First-principles data

| Formula | Symmetry | System | Functional | Remark | Volume [Å³/atom] | experiment |
|---|---|---|---|---|---|---|
| C₁₀H₈N₂S | P1̄, #2 | - | HSE06+D3(BJ) | - | 10.2 | volume = 10.49 Å³/atom (120 K, diffraction) |
| Sr4Ni3AuIn4 | Pm | - | r2SCAN | - | 24.1 | - |
| ZrHf₂O | Cc, #9 | (001)-plane biaxial strain: +0.5% | PBEsol | - | 17.1 | - |
| TiSi2O6 | C222 | at 5 GPa | PET-OMat-S (machine-learned potential) | - | 15.3 | - |
| Ti₂Te₃ | R3̄, #148 | - | r2SCAN | - | 25.4 | - |
| Cs₂HAuI₆ | I4/mmm, #139 | - | PET-OMat-S (machine-learned potential) | - | 44.0 | - |
| Nb3Ru4Zn | R-3m | - | r²SCAN+SOC | - | 15.1 | - |
| AlZn₃La | I4mm, #107 | +1.6% [110] uniaxial strain | PBEsol | - | 19.3 | - |
| C2H4N4 | P21/c | at 1.5 GPa | r²SCAN+D3(BJ) | - | 9.4 | C2H4N4 (P21/c) at ambient pressure: volume = 10.23 Å³/atom (200 K, diffraction) |
| Zn₃Mg₄O₇ | R3m, #160 | (112̄0)-plane biaxial strain: -4.5% | PBEsol | - | 9.0 | - |
| IrFe₄Ti | F4̄3m, #216 | +1.2% [001] uniaxial strain | r2SCAN | doubtful | 12.9 | - |
| Hg₂BeTe₃ | Cmc2₁, #36 | - | PBEsol | - | 29.6 | - |
| Ga₃Co₂Mg₂ | C2/m, #12 | (001)-plane biaxial strain: +1% | PBEsol | - | 15.4 | - |
| Sc2PSe | Pmmn | -0.75% biaxial strain in the (001) plane | optPBE-vdW | - | 19.7 | - |
| Heusler Co₂MnGe | - | - | MS-PBEl | - | 11.4 | - |
| NiAu | R-3m | - | PBEsol | - | 14.1 | - |
| Pd₂W₃ | I4/mmm, #139 | - | EAM (force field) | - | 16.9 | - |
| GaZnCu₂Te₄ | I4̄, #82 | -0.5% [100] uniaxial strain | r2SCAN | - | 26.9 | - |
| SbInF6 | R-3 | -2.25% biaxial strain in the (0001) plane | r2SCAN | - | 15.5 | - |
| Cr3Ge5Se2Te6 | Cm | - | PBEsol | - | 23.3 | - |
| Al₄PtCo₂ | Imm2, #44 | - | EAM (force field) | doubtful: it relaxed to a cell whose proportions differ from the given one's by over 8% | 14.4 | - |
| GaSc3N4 | Imm2 | - | revTPSS | - | 13.0 | - |
| ordered Sn₀.₅Si₀.₅C₇ | R3m, #160 | - | r2SCAN | - | 7.4 | - |
| CoW₅ | Cmmm, #65 | -1.5% [100] uniaxial strain | EAM (force field) | - | 15.3 | - |